Compound; Symmetry; Case; Method; Remark; Result; experiment
YGaN2; P-4m2; -; rSCAN; -; calculated VBM–CBM gap 0.79 eV; -
zinc-blende ZnS; F-43m; +2.4% biaxial strain in the (001) plane, other dimensions held; DFT (PBEsol); without LO-TO splitting; top zone-centre optical mode 258 cm⁻¹; unstrained ZnS (F-43m): highest zone-centre phonon 277.5 cm⁻¹ (16 K, Raman scattering)